We ran LDA on GeSe [R-3m] and found that its average volume per atom is 21.9 Å3/atom. Measurements on GeSe (Pnma) find a volume of 22.91 Å³/atom (diffraction). We ran r2SCAN on weberite-type La3TaO7 [Cmcm] (-0.5% strain applied along the [100] axis) (remark: without LO-TO splitting) and found that its highest-frequency Γ mode without LO–TO splitting is 842 cm^-1.